Simulation summary

* diplatinum silicide (space group I4/mmm, tetragonal), ε_[001] = +1.5%, uniaxial: PBE lattice constant a 3.951 Å, lattice constant c 6.108 Å, density 14.57 g/cm³, mean distance to the nearest neighbour 2.497 Å, shortest distance from Si to its first shell of neighbours 2.497 Å, longest distance from Si to its first shell of neighbours 2.497 Å; vs experiment: unstrained Pt2Si (α, ZrH2 type, I4/mmm): density = 15.196 g/cm³ (at 34 at.% Si, X-ray density); unstrained Pt2Si (I4/mmm): a = 3.948, c = 5.963 Å (diffraction)
* wurtzite indium antimonide: PBE+D3 lowest optical phonon at the zone centre (negative if imaginary) 22.47 cm⁻¹
* ZrTaC2 (space group R-3m, rhombohedral): revPBE density of states within about 0.2 eV of the Fermi level 0.289 states/eV per atom, mean Fermi velocity 7.183 10⁵ m/s
* GeSi7C8 (space group P3m1): r2SCAN+rVV10 (remark: doubtful: the result may have an error that comes from the set-up or the analysis) electron effective mass 0.36 electron masses